r2SCAN predicts that In2Te5 (I4/m) (remark: without LO-TO splitting) has a highest phonon wavenumber at q = 0 (without LO–TO splitting) of 192 cm-1.
PBE gives In₃AlO₆ (R3) (under biaxial strain of +1.2% in the (10-10) plane) a lattice constant c of 14.43 Å, a D_calc of 6.393 g/cm³, a mean nearest-neighbor separation of 2.023 Å, a minimum first-shell coordination distance d_min of O of 1.933 Å, a d_max from O to its first coordination shell of 2.346 Å and a strain along the (10-10) plane normal of -0.954 %.
r2SCAN predicts that a sheet of WPtS₄ has a computed band gap of 0.00 eV.
HSE06 gives WS₂ (P6₃/mmc) (under biaxial strain of -1% in the (0001) plane) a computed smallest direct gap of 2.568 eV. When unstrained WS2 (P63/mmc) is measured, the smallest direct gap is 2.0 eV (300 K, A exciton transition energy, exciton binding not added).
PBEsol gives TaPdSi4 (F222) (at 20 GPa) a lattice constant a of 4.543 Å, a lattice parameter b of 7.742 Å, a lattice constant c of 8.892 Å, a D_calc of 8.490 g/cm³, a mean nearest-neighbor separation of 2.542 Å and a mean distance d_avg of the 10 nearest atoms from the Ta site of 2.595 Å.
HSE06 gives NbP (P6₃/mmc) (relaxed from the NiAs structure type) a computed band gap of 0.00 eV. When NbP (I41md) is measured, the band gap is 0 eV (a metal, no gap).
PBE predicts that Fe₂BSb (P2₁) has a density of states N(E) averaged over approximately EF ± 0.2 eV of 0.669 states/eV per atom, a DOS spin polarization near EF of -39.87 % and a highest spin magnetic moment among all atomic sites of 2.315 μ_B.
PBEsol gives Hf₂SnGeO₈ (Cmmm) (under biaxial strain of +0.75% in the (010) plane) an orientationally averaged effective hole mass (harmonic average) of 1.728 mₑ, an elastic strain energy of 2.206 meV/atom and a ⟨σ∥⟩ (tension positive) of 4.409 GPa.
PBEsol predicts that GaAl7N8 (Cm) (at 5 GPa) has an orientationally averaged effective hole mass (harmonic average) of 0.684 mₑ.
PET-OMAD-S (machine-learned potential) gives PtCoGeSi (Pm) (under biaxial strain of +1.5% in the (100) plane) an average volume per atom of 13.9 A^3/atom.
PBE gives CaNbO₂S (P4/mmm) an elastic modulus C33 of 185.2 GPa, an elastic modulus C44 of 21.96 GPa and a VRH Poisson's ratio of 0.310.
WC predicts that ZrCrN₂ (P4/mmm) has a net magnetic moment μ of 0.72 μB per atom.
HSE06@PBE predicts that LaNbSe₄ (I4₁/a) (under biaxial strain of -3% in the (001) plane, other dimensions fixed) has a computed smallest direct gap of 1.729 eV.
LDA predicts that NiSnSb2 (R3m) has an average volume per atom of 27.3 A^3/atom.
CHGNet 0.3.0 (machine-learned potential) gives ScMg2Se3F (P-6m2) (-1.5% biaxial strain in the (0001) plane) an elastic strain energy of 3.329 meV/atom and a ⟨σ∥⟩ (tension positive) of -1.960 GPa.
HSE06@PBE predicts that In₃GaP₄ (P3m1) (-1% [1-100] uniaxial strain) has a computed smallest direct gap of 1.121 eV. In experiments on In0.75Ga0.25P (P63mc), the band gap is 1.6 eV (nanostructure, 10 K, photoluminescence assigned to band-to-band emission).
PBEsol gives K₂CuBiBr₆ (Fm-3m) (same cell size and shape as K₂CuBiI₆) an electron effective mass m* of 0.28 mₑ.
PBE+D3(BJ) gives Mo2S3Se (P3m1) (+1% uniaxial strain along [11-20]) a mean lateral strain ε_lat of -0.185 %.
PBE predicts that Hf₂CN (P4/mmm) has a density of states N(E) averaged over approximately EF ± 0.4 eV of 0.223 states/eV per atom, a shear modulus (VRH average) of 192.1 GPa, an isotropic Young's modulus in the Voigt–Reuss–Hill (VRH) scheme of 459.0 GPa, an elastic modulus C11 of 497.5 GPa, an elastic modulus C12 of 147.8 GPa and an elastic modulus C13 of 104.9 GPa.
optB88-vdW predicts that GaAl₅As₆ (Cm) has a computed smallest direct gap of 1.514 eV.
PBE gives TiHfCN (R3m) (+3.6% uniaxial strain along [1-100]) an average volume per atom of 11.3 A^3/atom.
LDA gives Te-I (shear strain of +2.25% between the [1-100] and [11-20] directions) a min. optical phonon freq. at Γ (imag. as negative) of 77.80 cm-1.
PBE gives Al₂NP (P3m1) a min. optical phonon freq. at Γ (imag. as negative) of 146.9 cm-1.
PET-OMat-S (machine-learned potential) predicts that ZnIn2Te4 (I-4) (at 1.5 GPa) has a min. optical phonon freq. at Γ (imag. as negative) of 49.82 cm-1.